First-principles data

| Formula | Symmetry | Case | experimental value | Theory | V/N [Å3/atom] |
|---|---|---|---|---|---|
| Ag | - | - | volume = 16.87 Å³/atom (diffraction) | DFT-PBE | 18 |
| rhombohedral Pt2FeBa7O12 | R32, No. 155 | - | - | PBE+U | 17 |
| monoclinic Pb6SSe5 | C2/m, No. 12 | at 1 GPa | - | DFT-PBE | 29 |
| Ga4AlP5 | R3m | - | - | PET-OMat-S+D3(BJ) (machine-learned potential) | 20 |
| trigonal Ge2SbPTe5 | P3m1, No. 156 | - | - | rev-vdW-DF2 | 28 |
| tetragonal ordered Zr0.5Hf0.5O2 | P-4m2, No. 115 | - | - | revPBE | 12 |
| lonsdaleite (C) | - | biaxially strained by +0.8% in the (0001) plane | unstrained C (P63/mmc): volume = 5.56 Å³/atom (diffraction) | SevenNet-0 (machine-learned potential) | 6 |
| CsCl-type SiRu | Pm-3m, No. 221 | - | - | DFT-PBEsol | 12 |
| monoclinic Mn5C2 | C2/c, No. 15 | biaxially strained by -1.5% in the (001) plane | unstrained Mn5C2 (C2/c): volume = 9.66 Å³/atom (298 K, diffraction) | MACE-MPA-0 (machine-learned potential) | 9 |
| cubic Ga2PtLi | Fm-3m, No. 225 | - | volume = 13.87 Å³/atom (diffraction) | DFT (r2SCAN) | 14 |
| tetragonal CuIr | P4/mmm, No. 123 | - | - | DFT (r2SCAN) | 13 |
| rhombohedral ordered W0.5Mo0.5 | R-3m, No. 166 | - | - | PET-OMat-S (machine-learned potential) | 16 |